LiCrGe2O6 (space group P21/c) by AM05 -> mean atomic volume 11 Å³/atom [measured: volume 10.79 Å³/atom (295 K, diffraction)]
monoclinic Na6Si3OS8 (space group P2_1/c) by r²SCAN -> lattice parameter a 6.782 Å, b 14.299 Å, cell length c 17.461 Å
double perovskite Sr2CaWO6 (space group P2_1/c) by HSE06 -> formation energy per atom -2.8 eV/atom
rhombohedral RbTbSe2 (space group R-3m) by HSE06+D3 (remark: 4f levels left out) -> calculated band gap E_g 2.6 eV